Computed values

Formula; Symmetry; System; Method; Remark; Result; measured
3R-InSe; -; -; HSE06@PBE; -; "calculated largest gap near E_F 0.779 eV; calculated electronic gap between occupied and empty levels 0.779 eV"; band gap = 1.26 eV (300 K, Photoluminescence)
zinc blende ZnSe; F-43m; copper replacing zinc (Cu_{Zn}), substitution level 1/16; LDA; -; "calculated largest gap near E_F 0.957 eV; calculated electronic gap between occupied and empty levels 0.000 eV"; undoped ZnSe (F-43m): band gap = 2.8 eV (0 K)
Ta3NbO10; Pm; neutral oxygen vacancy (V_{O}) (site 8 of 10), 28 atoms per supercell; r2SCAN; -; "calculated largest gap near E_F 2.560 eV; calculated electronic gap between occupied and empty levels 0.795 eV"; -
perovskite KMgF3; Pm-3m; zinc replacing magnesium (Zn_{Mg}), substitution level 1/8; HSE06@PBE; -; "calculated largest gap near E_F 9.050 eV; calculated electronic gap between occupied and empty levels 9.050 eV"; -
Zn5STe4; R3m; -; HSE06; -; "calculated largest gap near E_F 1.457 eV; calculated electronic gap between occupied and empty levels 1.457 eV"; -
zinc blende GaP; F-43m; neutral phosphorus vacancy (V_{P}), 32 atoms per supercell; TASK; doubtful; calculated largest gap near E_F 1.237 eV; undoped GaP (zinc blende, F-43m): band gap = 2.34 eV (10 K)
MnAlO3; P-1; fluorine replacing oxygen (F_{O}) (site 2 of 3), substitution level 1/18; PBE; doubtful; calculated largest gap near E_F 0.489 eV; -
Na2AgBi3S6; P-1; neutral silver antisite on the sodium site (Ag_{Na}), 24 atoms per supercell; HSE06@PBE; doubtful: the step to a band edge, which was taken from another method's bands, may not hold here; "calculated largest gap near E_F 1.579 eV; calculated electronic gap between occupied and empty levels 1.579 eV"; -
ScGeBiTe4; -; neutral germanium antisite on the tellurium site (Ge_{Te}) (next to 3 Bi and 3 Ge) in a sheet, 28 atoms per supercell; PBEsol; -; "calculated largest gap near E_F 0.773 eV; calculated electronic gap between occupied and empty levels 0.000 eV"; -
BeZn2S3; P3m1; In substituting for Zn (site 2 of 2), 12.5% In; r²SCANh; -; "calculated largest gap near E_F 2.264 eV; calculated electronic gap between occupied and empty levels 0.000 eV"; -
Mo2SSe3; P3m1; arsenic replacing sulfur (As_{S}), substitution level 1/4; GFN1-xTB (tight binding); -; "calculated largest gap near E_F 0.464 eV; calculated electronic gap between occupied and empty levels 0.000 eV"; -
ZrSnS4; Pc; neutral tin antisite on the zirconium site (Sn_{Zr}), 24 atoms per supercell; LDA; -; "calculated largest gap near E_F 0.327 eV; calculated electronic gap between occupied and empty levels 0.327 eV"; -